## trigonal Sn4Se5Te3 [P3m1, No. 156], in the W4Se5Te3 lattice
DFT (r2SCAN) results
average DOS within approximately ±0.4 eV of the Fermi level: 0.519 states/eV per atom

## monoclinic Hg3HfSe2Br6 [P2_1/c, No. 14]
DFT (PBEsol) results
unit cell dimension a: 6.878 Å
unit-cell parameter b: 7.655 Å
unit-cell edge length c: 13.52 Å
crystal density: 6.617 g/cm^3
average nearest-neighbour interatomic distance: 2.568 Å
conventional unit cell angle β: 91.91 deg

## monoclinic Hg2Sn2S3Te [Cm, No. 8]
DFT (r2SCAN) results
atomic volume: 26.9 Å³ per atom

## monoclinic Mn2Pt3Ni3 [Cm, No. 8]
DFT (r2SCAN) results
remark: not the ground state
atomic volume: 13.5 Å³ per atom

## tetragonal USb2 [P4/nmm, No. 129], uniaxially strained by +0.5% along [110]
DFT (r2SCAN) results
average DOS within approximately ±0.4 eV of the Fermi level: 0.824 states/eV per atom
largest on-site spin moment: 2.089 Bohr magnetons
measured: unstrained USb2 (P4/nmm): ordered moment = 1.88 μB (for U)

## tetragonal V5CrFe4 [P4/mmm, No. 123]
PET-OMat-S (machine-learned potential) results
elastic stiffness c44: 71.56 GPa
VRH Poisson's ratio: 0.346
longitudinal acoustic velocity (polycrystalline average): 6.358 km/s
transverse wave speed cT in a polycrystalline solid: 3.084 km/s
elastic-constant Debye temperature TD: 451.1 K

## C2Cl4N3Bi [Cmcm]
rVV10 results
E_f: 0.01 eV per atom

## monoclinic Mn3Fe3Pt2Ni4 [P2/m, No. 10]
DFT (PBEsol) results
E_f: -0.05 eV per atom

## rhombohedral Sc2Te3 [R-3c, No. 167]
DFT (LDA) results
directional harmonic mean hole mass ⟨1/mh*⟩⁻¹: 0.140 mₑ

## hexagonal K2NaBi [P6_3/mmc, No. 194]
DFT (LDA) results
remark: without LO-TO splitting
ω_max(Γ): 157 cm^-1

## FeIr2Ge [Fm-3m]
vdW-DF2 results
atomic volume: 15.4 Å³ per atom

## InAg2SnBi [C2/m]
DFT (PBEsol) results
bulk modulus: 62 GPa